First-principles data

Compound  Space group  Case  Functional  Remark  Result  measured
CaO (quicklime)  -  -  r²SCAN  -  ρ 3.38 g cm⁻³; decomposition energy (negative if stable) -965 meV atom⁻¹; cohesion energy 5.68 eV per atom  density = 3.35 g/cm³ (halite, calculated from molar volume), cohesive energy = 5.5 eV per atom (from formation heats)
Sn2SeCl2  P-3m1  -  G0W0 from r2SCAN (with r2SCAN's spin-orbit coupling added)  -  calculated direct bandgap E_g,dir (G0W0 with SOC) 1.81 eV; calculated G₀W₀+SOC gap difference E_g(direct) − E_g(fundamental) 0.00 eV  -
AgAuCl2  C2/m  -  optB86b-vdW  -  formation energy per atom -0.37 eV per atom  -
Zr2CBi  P6_3/mmc  -  r²SCAN  -  ρ 8.90 g cm⁻³; cohesion energy 6.08 eV per atom; electronic density of states at the Fermi level N(E_F) 0.454 per eV per atom  -
LuCd2  P6/mmm  wavelength: 830, thickness: 10  r2SCAN+rVV10, from the optical spectrum  -  plasma frequency ω_p of the free electrons 6.11 eV  -
Sr2AuAs  Fm-3m  -  HSE06  -  mean atomic volume 27.9 Å3/atom  -
Ag2HgF4  P4_32_12  -  r2SCAN+rVV10  -  mean atomic volume 14.2 Å3/atom  -
TmAg2SbS4  C2  -  r2SCAN+rVV10  -  mean atomic volume 21.7 Å3/atom  -
CaY4Ge3  P-31m  -  r²SCAN  -  ρ 4.99 g cm⁻³; decomposition energy (negative if stable) 8 meV atom⁻¹; cohesion energy 4.67 eV per atom; electronic density of states at the Fermi level N(E_F) 0.17 per eV per atom  -
La2CF  P-3m1  -  PBEsol  -  formation energy per atom -1.44 eV per atom  -
cubic barium zirconate  Pm-3m  -  r²SCAN  without LO-TO splitting  highest optical phonon frequency at Γ 495 cm-1  highest zone-centre phonon = 516 cm⁻¹ (cubic perovskite, single crystal, infrared reflectivity with Kramers-Kronig analysis)
LiTcO4 (lithium pertechnetate)  Fd-3m  -  r²SCAN  -  electronic dielectric constant 2.88; minimum optical vibrational frequency 95 cm-1; frequency of the highest optical mode at the Γ point (LO–TO splitting included) 993 cm-1; width of the negative-permittivity region between 770 and 1250 cm⁻¹ 62 cm-1  -
LaIrSn  P-62m  -  r²SCAN  -  ρ 10.80 g cm⁻³; decomposition energy (negative if stable) -57 meV atom⁻¹; cohesion energy 5.66 eV per atom; electronic density of states at the Fermi level N(E_F) 0.70 per eV per atom  -
Sn2AsSe  R-3m  -  PBEsol  -  total magnetic moment per atom 0.00 μB/atom  -
LaBeO(BO3)  P21/c  -  r²SCAN  -  ρ 4.23 g cm⁻³; decomposition energy (negative if stable) 89 meV atom⁻¹; cohesion energy 6.76 eV per atom  -
Zr6MoSb2  P-62m  wavelength: 633, thickness: 10  PBEsol  -  minimum plasma energy over polarizations 1.84 eV; ratio of the two largest principal plasma energies (smaller/larger) 0.55; reflectance (633 nm) 55 %; −ε_1/ε_2 at 633 nm 0.00; CIE L* 79; a* (redness/greenness) -2  -
LuCo2B2C  I4/mmm  -  r²SCAN  -  largest atomic magnetic moment 0.95 Bohr magnetons; μ_0M_s 0.00 T; absolute value of the spin polarization at E_F 0.0 %; min(E_non-FM) − E_FM -29 meV per magnetic atom  -
BaNi2Ge2  I4/mmm  -  r²SCAN  -  total magnetic moment per atom 0.00 μB/atom  -
Ta2O5 (tantala)  I4_1/amd  -  r²SCAN  -  total magnetic moment per atom 0.00 μB/atom  -
ordered Ba0.125Ca0.875BrF  Pmm2  -  r²SCAN  -  high-frequency dielectric constant ε_∞ (r2SCAN) 3.13  -
Ba2CaF6  P-62m  -  HSE06  -  calculated E_g (direct) 8.14 eV  -
Th2O2NF  R3m  -  HSE06  -  calculated E_g (direct) 4.54 eV; ρ 9.82 g cm⁻³; decomposition energy (negative if stable) 35 meV atom⁻¹  -
Rb3AsSe4  R3c  temperature: 300  Boltzmann equation in r2SCAN  -  average κ_L at 300 K (BTE, r2SCAN) 0.26 W/mK; lattice thermal conductivity along the least conductive direction at 300 K (BTE, r2SCAN) 0.24 W/mK; κ_ph anisotropy ratio (max/min, 300 K, r2SCAN-BTE) 1.14  -
SrMg3Tl  I4mm  -  r2SCAN, from the optical spectrum  -  plasma frequency ω_p of the free electrons 5.43 eV  -
La2GeSiTe  R3m  -  phonons alone in PBEsol, at 300 K  -  electron mean free path at 300 K 4.9 nm  -
SrCd2Br3Cl3  P31m  -  r2SCAN+D3  -  mean atomic volume 29.1 Å3/atom  -
GeP2Br2  P21  -  r2SCAN+rVV10, averaged at 300 K  -  average hole effective mass 0.46 mₑ  -
SbOI (antimonyl iodide)  P4/nmm  -  r2SCAN+rVV10  -  formation energy per atom -0.91 eV per atom  -
OsSbS  P2_1/c  element: Sb  r2SCAN, harmonic  -  one-dimensional root-mean-square displacement of antimony at 298 K from r2SCAN 0.057 Å  -
Pt2Al3  P-3m1  -  r2SCAN, harmonic  -  frequency of the lowest-lying optic mode at the Brillouin-zone centre (r²SCAN, imaginary taken as negative) 113 cm-1; maximum Γ-point phonon frequency ω_max (r²SCAN, no non-analytic term correction) 358 cm-1; ω_min at cell-doubling q-points (r2SCAN, negative if imaginary) 67 cm-1; wavenumber of the largest imaginary mode at the r²SCAN level (written as negative, 0 if absent) 0 cm-1; maximum phonon wavenumber at the r2SCAN level 402 cm-1; average phonon frequency ⟨ω⟩ calculated with r2SCAN 212 cm-1  -
BeInPO4  Pna2_1  -  r2SCAN+rVV10  -  low-frequency dielectric constant 19.9  -
CaPb5Sn2  I4/mmm  -  PBE  -  mean atomic volume 30.5 Å3/atom  -